When tetragonal HfSi₃C₄ (No. 115) is calculated with LDA, the calculated minimum vertical band gap is 0.836 eV.
When Sr4Al6O12Te (I-43m) is calculated with PBEsol, the calculated minimum vertical band gap is 2.762 eV.
We ran MGGAC on rhombohedral P₂S₃ (No. 166) and found that its calculated minimum vertical band gap is 0.300 eV.
When monoclinic Ta₂O₅ (No. 12) (biaxial ε∥ = +1%, (100) plane) is calculated with PBEsol, the calculated minimum vertical band gap is 3.365 eV. As measured, unstrained Ta2O5 (Amm2) has a band gap of 4.0 eV (powder, diffuse reflectance).
We ran r2SCAN+D3(BJ) on tetragonal Cs₄RbCuO₂Te (No. 123) (under +1.12% shear between [110] and [001]) and found that its calculated minimum vertical band gap is 0.974 eV.
We ran HSE06 on AuAsO2 (P21/m) and found that its calculated minimum vertical band gap is 2.756 eV.
We ran PBEsol on hexagonal K₂HfH₆ (No. 189) (biaxial ε∥ = +1%, (0001) plane) and found that its calculated minimum vertical band gap is 3.983 eV.
When rhombohedral Cd₆S₅Se (No. 160) is calculated with LDA, the calculated minimum vertical band gap is 0.521 eV.
When orthorhombic KLi₂F₃ (No. 71) (biaxial ε∥ = -1.6%, (010) plane) is calculated with HISS, the calculated minimum vertical band gap is 10.80 eV, the strain energy per atom is 1.662 meV atom⁻¹ and the mean in-plane stress σ∥ (positive = tensile) is -1.511 GPa.
We ran LAK on BiAuTe2 (R-3m) and found that its calculated minimum vertical band gap is 1.366 eV.
When monoclinic Bi₂TlO₄F (No. 12) is calculated with HSE06, the calculated minimum vertical band gap is 2.716 eV.
We ran DD-r2SCANH on Sc2ZnSnO6 (R3) and found that its calculated minimum vertical band gap is 5.873 eV.
When orthorhombic Zn₃SSe₂ (No. 44) is calculated with PBEsol, the calculated minimum vertical band gap is 1.438 eV.
When orthorhombic SnSi₃O₈ (No. 47) is calculated with rev-vdW-DF2, the calculated minimum vertical band gap is 3.288 eV.
We ran Hartree-Fock on rhombohedral MgZrO₃ (No. 161) and found that its calculated minimum vertical band gap is 15.54 eV.
We ran r2SCAN on monoclinic Cu₂HgSiSSe₃ (No. 8) and found that its calculated minimum vertical band gap is 0.366 eV.
When monoclinic Al₃GaO₆ (No. 7) (-2% [010] uniaxial strain) is calculated with HSE06, the calculated minimum vertical band gap is 6.407 eV. As measured, Al3GaO6 (alloy, R-3c) has a band gap of 7.88 eV (film, XPS energy-loss onset).
We ran HSE06 on rhombohedral SrPdF₆ (No. 148) and found that its calculated minimum vertical band gap is 4.569 eV.
We ran HSE06 on rhombohedral BeZn₄S₄Te (No. 160) ([11-20] axis strained by -3.6%, remaining dimensions unchanged) and found that its calculated minimum vertical band gap is 0.945 eV, its strain energy per atom is 9.982 meV atom⁻¹ and its uniaxial stress (tension positive) is -4.493 GPa.
We ran HSE06 on BaMgBiF (P4/nmm) (+1% biaxial strain in the (001) plane) and found that its calculated minimum vertical band gap is 1.522 eV. In experiments on unstrained BaMgBiF (LaOAgS-type (1111) tetragonal, P4/nmm), the band gap is 0.9 eV (powder, diffuse reflectance).
We ran PBEsol+D3(BJ)-ATM on tetragonal In₂Al₂PAs₃ (No. 115) and found that its calculated minimum vertical band gap is 0.981 eV.
When rhombohedral CdZn₄S₃Te₂ (No. 160) (pressurized to 4 GPa) is calculated with rMGGAC, the calculated minimum vertical band gap is 1.389 eV.
When La4S2TeSeH4 (C2/m) is calculated with LDA (VWN), the calculated minimum vertical band gap is 1.896 eV.
We ran r2SCAN on tetragonal LiBrF₄ (No. 82) and found that its calculated minimum vertical band gap is 3.964 eV.
When rhombohedral CdAl₄Sb₄Te (No. 160) is calculated with LDA, the calculated minimum vertical band gap is 1.228 eV.
When Rb2TiCl4Br2 (I4/mmm) (+1.6% biaxial strain in the (001) plane) is calculated with MS0, the calculated minimum vertical band gap is 2.441 eV.
We ran HSE06+D3(BJ) on monoclinic InGeS₃ (No. 12) (biaxial ε∥ = -3%, (001) plane) and found that its calculated minimum vertical band gap is 2.357 eV.
We ran HSE06 on monoclinic Mg₃CdO₄ (No. 12) and found that its calculated minimum vertical band gap is 4.418 eV.
We ran MGGAC on Cd4S2SeTe (Cm) and found that its calculated minimum vertical band gap is 1.571 eV.
We ran LC-ωPBE on delafossite AgAlO₂ (No. 166) (pressurized to 6 GPa) and found that its calculated minimum vertical band gap is 9.067 eV.
We ran HSE06 on wolframite-type ScNbO4 (P2/c) (+2% uniaxial strain along [001], other dimensions held) and found that its calculated minimum vertical band gap is 5.075 eV, its strain energy per atom is 4.508 meV atom⁻¹ and its uniaxial stress (tension positive) is 6.200 GPa. Experimentally, unstrained ScNbO4 (monoclinic wolframite-type, P2/c) has a band gap of 4.8 eV (powder, UV-vis diffuse reflectance).
When monoclinic Bi₂Ti₄O₁₁ (No. 12) (-0.5% [010] uniaxial strain) is calculated with HSE12, the calculated minimum vertical band gap is 4.481 eV.